DFT results

Q: What does DFT-r2SCAN give for ordered Ga$_{0.5}$Al$_{0.5}$N (P3m1)?
A: The shear modulus (VRH average) is 122.5 GPa, the Young's modulus (Voigt–Reuss–Hill average) is 306.3 GPa, the elastic stiffness constant C$_{11}$ is 385.2 GPa, the elastic stiffness constant C$_{12}$ is 135.9 GPa, the elastic stiffness constant C$_{13}$ is 98.52 GPa and the elastic stiffness constant C$_{33}$ is 404.8 GPa.

Q: What does GFN1-xTB (tight binding) give for zinc-blende Si$_{0.5}$Ge$_{0.5}$?
A: The shear modulus (VRH average) is 39.22 GPa, the Young's modulus (Voigt–Reuss–Hill average) is 100.5 GPa, the elastic stiffness constant C$_{11}$ is 114.5 GPa, the elastic stiffness constant C$_{12}$ is 57.30 GPa and the elastic stiffness constant C$_{44}$ is 48.46 GPa.

Q: What does PET-OMat-S (machine-learned potential) give for ScInN2 (P2/m)?
A: The shear modulus (VRH average) is 100.8 GPa, the Young's modulus (Voigt–Reuss–Hill average) is 254.3 GPa, the Voigt-Reuss-Hill Poisson ratio ν$_{VRH}$ is 0.261, the longitudinal wave velocity of the polycrystalline aggregate is 7.015 km s⁻¹, the aggregate shear-wave velocity V$_S$ is 3.987 km s⁻¹ and the Debye temperature Θ$_D$ from the average sound velocity is 571.8 K.

Task: estimate the PET-OMat-S (machine-learned potential) result for FeNiSi (Cmcm) (remark: not the ground state).
Answer: shear modulus (VRH average) 62.60 GPa, Young's modulus (Voigt–Reuss–Hill average) 168.8 GPa and maximum zone-centre vibrational frequency of the computational cell 362.8 1/cm

Q: What does SevenNet-0 (machine-learned potential) give for Th$_8$CdCu$_3$ (P422)?
A: The shear modulus (VRH average) is 14.67 GPa, the Young's modulus (Voigt–Reuss–Hill average) is 41.35 GPa, the maximum zone-centre vibrational frequency of the computational cell is 160.7 1/cm, the ΔE$_{mix}$ vs. I4/mcm Th$_2$Cu and I4/mcm Th$_2$Cd is 16.61 meV/atom, the Voigt-Reuss-Hill Poisson ratio ν$_{VRH}$ is 0.409 and the longitudinal wave velocity of the polycrystalline aggregate is 2.919 km s⁻¹.

Q: What does PET-MAD-S 1.6 (machine-learned potential) give for Ga4Sb3P (P-43m)?
A: The shear modulus (VRH average) is 32.42 GPa, the Young's modulus (Voigt–Reuss–Hill average) is 81.10 GPa, the ΔE$_{mix}$ vs. F$\bar{4}$3m GaSb and F$\bar{4}$3m GaP is 51.67 meV/atom, the Voigt-Reuss-Hill Poisson ratio ν$_{VRH}$ is 0.251, the Vickers hardness predicted by an empirical model is 4.895 GPa and the longitudinal wave velocity of the polycrystalline aggregate is 4.296 km s⁻¹.

Task: estimate the MACE-MPA-0 (machine-learned potential) result for Al2NP (R3m).
Answer: shear modulus (VRH average) 53.11 GPa, Young's modulus (Voigt–Reuss–Hill average) 137.8 GPa, elastic stiffness constant C$_{11}$ 174.6 GPa, elastic stiffness constant C$_{12}$ 76.63 GPa, elastic stiffness constant C$_{13}$ 67.11 GPa and elastic stiffness constant C$_{33}$ 262.1 GPa

Q: What does MACE-MPA-0 (machine-learned potential) give for TaVCN (Cm)?
A: The shear modulus (VRH average) is 108.4 GPa, the Young's modulus (Voigt–Reuss–Hill average) is 290.3 GPa, the maximum zone-centre vibrational frequency of the computational cell is 555.4 1/cm, the ΔE$_{mix}$ vs. Pmm2 TaVN$_2$ and Pmm2 TaVC$_2$ is 31.27 meV/atom, the Voigt-Reuss-Hill Poisson ratio ν$_{VRH}$ is 0.339 and the longitudinal wave velocity of the polycrystalline aggregate is 6.513 km s⁻¹.

Q: What does PET-OMat-S (machine-learned potential) give for galena (PbS)?
A: The shear modulus (VRH average) is 26.30 GPa, the Young's modulus (Voigt–Reuss–Hill average) is 66.95 GPa, the elastic stiffness constant C$_{11}$ is 121.0 GPa, the elastic stiffness constant C$_{12}$ is 13.17 GPa, the elastic stiffness constant C$_{44}$ is 15.54 GPa and the Voigt-Reuss-Hill Poisson ratio ν$_{VRH}$ is 0.273.
Measurements on it find a shear modulus of 34.3 GPa (treated as isotropic solid), a Young's modulus of 84 GPa (cubic, polycrystal, 293 K), a C11 of 127 GPa (rock salt, 300 K), a C12 of 28.9 GPa (galena, 298 K), a C44 of 23 GPa (300 K) and a Poisson's ratio of 0.27 (cubic, polycrystal, 293 K).

Q: What does PET-OMat-S (machine-learned potential) give for Al$_5$GaAs$_2$Sb$_4$ (C2)?
A: The shear modulus (VRH average) is 31.24 GPa, the Young's modulus (Voigt–Reuss–Hill average) is 78.17 GPa, the maximum zone-centre vibrational frequency of the computational cell is 341.2 1/cm, the ΔE$_{mix}$ vs. I$\bar{4}$m2 Ga$_3$AsSb$_2$ and I$\bar{4}$m2 Al$_3$AsSb$_2$ is 4.428 meV/atom, the Voigt-Reuss-Hill Poisson ratio ν$_{VRH}$ is 0.251 and the Vickers hardness predicted by an empirical model is 4.718 GPa.

Task: estimate the PET-OMAD-S (machine-learned potential) result for LuScPt2Bi2 (R3m).
Answer: shear modulus (VRH average) 45.22 GPa, Young's modulus (Voigt–Reuss–Hill average) 117.8 GPa, elastic stiffness constant C$_{11}$ 161.4 GPa, elastic stiffness constant C$_{12}$ 69.45 GPa, elastic stiffness constant C$_{13}$ 67.67 GPa and elastic stiffness constant C$_{33}$ 163.7 GPa

Q: What does rigid-ion Morse (force field) give for ordered Sn$_{0.75}$Si$_{0.25}$O$_2$ (P2/m)?
A: The shear modulus (VRH average) is 115.0 GPa, the Young's modulus (Voigt–Reuss–Hill average) is 296.1 GPa, the Voigt-Reuss-Hill Poisson ratio ν$_{VRH}$ is 0.287, the longitudinal wave velocity of the polycrystalline aggregate is 7.739 km s⁻¹, the aggregate shear-wave velocity V$_S$ is 4.229 km s⁻¹ and the Debye temperature Θ$_D$ from the average sound velocity is 631.0 K.

Q: What does Stillinger-Weber (force field) give for CdZn$_2$TeSe$_2$ (P3m1)?
A: The shear modulus (VRH average) is 31.29 GPa, the Young's modulus (Voigt–Reuss–Hill average) is 81.10 GPa, the elastic stiffness constant C$_{11}$ is 112.5 GPa, the elastic stiffness constant C$_{12}$ is 47.10 GPa, the elastic stiffness constant C$_{13}$ is 40.86 GPa and the elastic stiffness constant C$_{33}$ is 112.9 GPa.

Q: What does PET-OMat-S (machine-learned potential) give for MgAl$_3$Si$_8$ (R$\bar{3}$m)?
A: The shear modulus (VRH average) is 29.13 GPa, the Young's modulus (Voigt–Reuss–Hill average) is 76.47 GPa, the elastic stiffness constant C$_{11}$ is 122.0 GPa, the elastic stiffness constant C$_{12}$ is 51.82 GPa, the elastic stiffness constant C$_{13}$ is 42.32 GPa and the elastic stiffness constant C$_{33}$ is 99.97 GPa.

Task: estimate the MACE-MPA-0 (machine-learned potential) result for ordered CdS$_{0.5}$Se$_{0.25}$Te$_{0.25}$ (R3m).
Answer: shear modulus (VRH average) 13.28 GPa, Young's modulus (Voigt–Reuss–Hill average) 36.01 GPa, elastic stiffness constant C$_{11}$ 62.97 GPa, elastic stiffness constant C$_{12}$ 31.26 GPa, elastic stiffness constant C$_{13}$ 28.82 GPa and elastic stiffness constant C$_{33}$ 71.11 GPa

Q: What does DFT (LDA) give for Cd3HgSTe3 (P3m1)?
A: The shear modulus (VRH average) is 14.41 GPa, the Young's modulus (Voigt–Reuss–Hill average) is 39.30 GPa, the elastic stiffness constant C$_{11}$ is 67.58 GPa, the elastic stiffness constant C$_{12}$ is 40.45 GPa and the elastic stiffness constant C$_{13}$ is 34.10 GPa.

Task: estimate the PET-MAD-S 1.6 (machine-learned potential) result for CsLaZnTe$_3$ (Cmcm).
Answer: shear modulus (VRH average) 8.14 GPa, Young's modulus (Voigt–Reuss–Hill average) 21.04 GPa, Voigt-Reuss-Hill Poisson ratio ν$_{VRH}$ 0.292, longitudinal wave velocity of the polycrystalline aggregate 2.343 km s⁻¹, aggregate shear-wave velocity V$_S$ 1.270 km s⁻¹ and Debye temperature Θ$_D$ from the average sound velocity 123.9 K

Task: estimate the MACE-MPA-0 (machine-learned potential) result for Pd2Pt2Si3Ge (Pm).
Answer: shear modulus (VRH average) 57.01 GPa, Young's modulus (Voigt–Reuss–Hill average) 152.5 GPa, maximum zone-centre vibrational frequency of the computational cell 342.0 1/cm and ΔE$_{mix}$ vs. Pmc21 PdPtGe$_2$ and Pmc21 PdPtSi$_2$ -2.000 meV/atom

Task: estimate the PBE+D3(BJ) result for ordered In$_{0.5}$Ga$_{0.5}$Se$_{0.5}$Te$_{0.5}$ (R3m).
Answer: shear modulus (VRH average) 16.88 GPa, Young's modulus (Voigt–Reuss–Hill average) 41.99 GPa, elastic stiffness constant C$_{11}$ 65.47 GPa, elastic stiffness constant C$_{12}$ 18.99 GPa and elastic stiffness constant C$_{13}$ 12.97 GPa

Q: What does MACE-MPA-0 (machine-learned potential) give for ordered Mg$_{0.5}$Zn$_{0.5}$Ga$_2$O$_4$ (F$\bar{4}$3m)?
A: The shear modulus (VRH average) is 72.30 GPa, the Young's modulus (Voigt–Reuss–Hill average) is 189.0 GPa, the maximum zone-centre vibrational frequency of the computational cell is 651.0 1/cm, the ΔE$_{mix}$ vs. Fd$\bar{3}$m MgGa$_2$O$_4$ and Fd$\bar{3}$m ZnGa$_2$O$_4$ is -1.828 meV/atom, the Voigt-Reuss-Hill Poisson ratio ν$_{VRH}$ is 0.307 and the longitudinal wave velocity of the polycrystalline aggregate is 6.896 km s⁻¹.

Task: estimate the DFT-PBEsol result for LiAgSe (P2$_1$) (remark: doubtful).
Answer: shear modulus (VRH average) 12.00 GPa, Young's modulus (Voigt–Reuss–Hill average) 33.24 GPa, Voigt-Reuss-Hill Poisson ratio ν$_{VRH}$ 0.385, longitudinal wave velocity of the polycrystalline aggregate 3.298 km s⁻¹, aggregate shear-wave velocity V$_S$ 1.429 km s⁻¹ and Debye temperature Θ$_D$ from the average sound velocity 182.5 K

Q: What does PET-OMat-S (machine-learned potential) give for RuNi2Si6 (I4/mmm)?
A: The shear modulus (VRH average) is 36.22 GPa, the Young's modulus (Voigt–Reuss–Hill average) is 100.8 GPa, the elastic stiffness constant C$_{11}$ is 207.2 GPa, the elastic stiffness constant C$_{12}$ is 109.8 GPa, the elastic stiffness constant C$_{13}$ is 141.2 GPa and the elastic stiffness constant C$_{33}$ is 196.2 GPa.

Q: What does PET-MAD-S 1.6+D3(BJ) (machine-learned potential) give for Sb2SeTe2 (Cm)?
A: The shear modulus (VRH average) is 17.58 GPa, the Young's modulus (Voigt–Reuss–Hill average) is 43.91 GPa, the Voigt-Reuss-Hill Poisson ratio ν$_{VRH}$ is 0.248, the longitudinal wave velocity of the polycrystalline aggregate is 2.918 km s⁻¹, the aggregate shear-wave velocity V$_S$ is 1.688 km s⁻¹ and the Debye temperature Θ$_D$ from the average sound velocity is 177.4 K.

Q: What does MACE-MPA-0 (machine-learned potential) give for ordered ScGa$_{0.5}$Al$_{0.5}$O$_3$ (R3)?
A: The shear modulus (VRH average) is 87.38 GPa, the Young's modulus (Voigt–Reuss–Hill average) is 224.7 GPa, the elastic stiffness constant C$_{11}$ is 336.1 GPa, the elastic stiffness constant C$_{12}$ is 156.0 GPa, the elastic stiffness constant C$_{13}$ is 97.02 GPa and the elastic stiffness constant C$_{33}$ is 240.9 GPa.